Computed values

formula & symmetry & case & experimental value & theory & remark & result \\
\hline
Ti$_2$InC MAX phase & - & - & - & r²SCAN & - & Allen-Dynes logarithmic average frequency ω$_{ln}$ calculated with the r2SCAN functional 31.0 meV; twice the first moment of the Eliashberg function α²F(ω) in r2SCAN 220 meV² \\
Y$_2$W$_2$C$_3$ & C2/m & element: C & - & a learned potential, harmonic, on a structure that the potential relaxed and DFT didn't & - & lowest Γ-point optical phonon frequency from a machine-learned potential (negative if imaginary) 133 cm-1; MLIP highest zone-center phonon frequency without the non-analytical correction 736 cm-1; lowest vibrational wavenumber among modes that double the unit cell (machine-learned force field, negative when imaginary) 74 cm-1; imaginary soft-mode frequency from an ML potential (most negative value, 0 if none) 0 cm-1; phonon ω$_{max}$ (MLIP) 737 cm-1; average phonon frequency from a machine-learning interatomic potential 342 cm-1 \\
Co$_{13}$Ni$_{16}$ & I$\bar{4}$3m & - & - & r²SCAN & - & heat of formation 0.06 eV per atom \\
Ca5Sb3 & P63/mcm & - & - & r²SCAN & the magnetic order is undecided & maximum magnetic moment on an individual atom 0.07 μB; net magnetization 0.04 T; magnitude of the spin polarisation of the Fermi-level density of states 22 % \\
Li$_3$Zn$_2$SbO$_6$ & C2/m & - & - & r²SCAN & - & net spin moment 0.00 μ_B/atom \\
BaCuGe & P$\bar{6}$m2 & - & - & r²SCAN & - & RMS Fermi velocity v$_F$,rms 5.06 10⁵ m/s; ħω_p,a 5.07 eV; ħω_p,b 5.07 eV; ω$_p$,c 1.41 eV \\
ScTiAs & I4/mmm & - & - & r²SCAN & - & atomic volume 17.9 A^3/atom \\
Au4SiO4 & P42/n & - & - & r²SCAN & - & heat of formation -0.84 eV per atom \\
Ti$_4$GeC$_3$ & P6$_3$/mmc & - & - & r²SCAN & - & plasma frequency anisotropy ω$_p$,mid/ω$_p$,max along the principal axes 1; solar absorption efficiency of a flat surface 46 %; light transmittance τ$_v$ of a layer of thickness 10 nm under daylight illumination 23 %; quasi-static Q$_{LSPR}$ (−ε$_1$/ε$_2$) at 633 nm 0.00; spectral reflectance at 633 nm 55 %; ΔR between polarizations at 633 nm 2 points \\
β-lithium phosphate & - & - & refractive index 1.567 (at 589 nm, greatest principal value, optical mineralogy) & r²SCAN, of the electrons alone, at long wavelengths & - & refractive index anisotropy (Δn) 0.013; refractive index n 1.562 \\
alpha-tin selenide (100) & - & - & - & r²SCAN+rVV10 & - & surface energy per unit area 0.27 J m⁻² \\
rubidium trisulfide (001) & Cmc2$_1$ & - & - & r²SCAN+rVV10 & may be polar & surface energy per unit area 0.42 J m⁻² \\
Tb$_2$H$_4$Se & R$\bar{3}$m & - & - & a thermal average over PBEsol's bands (fitted to HSE06's) & - & n-type conductivity effective mass from HSE06 bands 0.502 m_0 \\
Sc$_3$MgIr$_2$ & P$\bar{3}$m1 & - & - & r²SCAN & - & K$_0$ 126 GPa \\
Ag$_2$NiF$_6$ (101) & P4$_2$/mnm & - & - & r²SCAN & - & work function Φ 6.66 eV \\
Mg$_3$MoN$_4$ & Pmn2$_1$ & - & - & r²SCAN, from the elastic constants & - & longitudinal sound velocity v$_l$ (polycrystalline average) 7.54 km/s; transverse elastic wave velocity v$_t$ of the polycrystalline material 4.04 km/s; Debye temperature θ$_D$ calculated from elastic constants 572 K \\